Within optB88-vdW, a two-dimensional crystal of HfTeSe$_{4}$ in C2/m, #12 (1-layer-thick film) is found to have a hole effective mass (harmonic mean over directions) of 0.250 mₑ.
P on the N site in InN in F$\bar{4}$3m, #216 (on 1 of 16 sublattice sites) was studied in r²SCAN, where its computed ε(lowest unoccupied) − ε(highest occupied) equals 0.000 eV.
Within BEEF-vdW, Fe substituting for In (site 1 of 8) in In2PAs in Cm (1 in 16) (remark: doubtful: it includes the strain energy of another functional's geometry) is found to have a ΔE$_{sub}$ of 1.45 eV.
Within r2SCAN+SOC, Ta$_{2}$WMo$_{8}$ in C2/m, #12 (remark: doubtful: it includes the strain energy of another functional's geometry) is found to have a formation energy per atom of -0.08 eV/atom.
Within vdW-DF, a neutral vacant O site (site 2 of 3) in BaScAsO$_{5}$ in C2/c, #15 (vs. pure elements, 32 atoms/cell) (remark: doubtful: it includes the strain energy of another functional's geometry) is found to have a ΔE$_{f}$ of 2.43 eV.
Within PBEsol+D3(BJ), a neutral vacant Ba site in KBaHgSb in F$\bar{4}$3m, #216 (vs. pure elements, 32 atoms/cell) (remark: doubtful: it includes the strain energy of another functional's geometry) is found to have a ΔE$_{f}$ of 3.81 eV.
Within optB86b-vdW, a neutral vacant Hf site (next to 3 P) in Hf$_{4}$Bi$_{2}$AsP in P$\bar{3}$m1, #164 (32 atoms per supercell) is found to have an electronic density of states near the Fermi level (within about 0.4 eV) of 0.464 states/eV per atom.
Within HSE06, Mg$_{4}$Pd$_{9}$AuP$_{4}$ in Cmmm, #65 (intermediate pair configuration) is found to have an electronic density of states near the Fermi level (within about 0.4 eV) of 0.182 states/eV per atom.
Within HSE06, neutral antisite Ir on the Y sublattice in SrYIr$_{4}$ in F$\bar{4}$3m, #216 (24 atoms per supercell) is found to have an electronic density of states near the Fermi level (within about 0.4 eV) of 0.515 states/eV per atom.
Experiment gives ZrSe2 (P-3m1) a smallest direct gap of 1.61 eV. Within GLLB-SC, ZrSe2 in Pca21 is found to have a computed lowest direct bandgap of 1.670 eV.
Within HSE06, CdAt$_{2}$ in C2/m, #12 is found to have a computed band gap of 2.16 eV.
wurtz-stannite Ag$_{2}$ZnSiS$_{4}$ was studied in PET-OMat-S (machine-learned potential), where its lowest q = 0 optical phonon frequency ν$_{opt}$ (minus sign if imaginary) equals 35.35 1/cm.
ScIrGa in Pnma, #62 was studied in HSE06 (remark: doubtful: it includes the strain energy of another functional's geometry), where its formation energy per atom equals -0.99 eV/atom.
Within SOGGA, FeCo$_{4}$Pt$_{5}$ in Pmmm, #47 is found to have an electronic density of states near the Fermi level (within about 0.4 eV) of 1.124 states/eV per atom, a spin polarisation near the Fermi level of -57.47 % and a highest spin magnetic moment among all atomic sites of 2.990 Bohr magnetons.
the (001) La$_{2}$Pd$_{2}$Au$_{3}$ surface in C2/m, #12 (20.1 Å slab) was studied in r²SCAN, where its γ$_{surf}$ equals 1.14 J/m2.
Within HSE06, Cu on the Ni site (next to 4 Al and 8 Ni) in ZrNi$_{6}$Al in P4/mmm, #123 (on 1 of 24 sublattice sites) is found to have an electronic density of states near the Fermi level (within about 0.4 eV) of 0.337 states/eV per atom.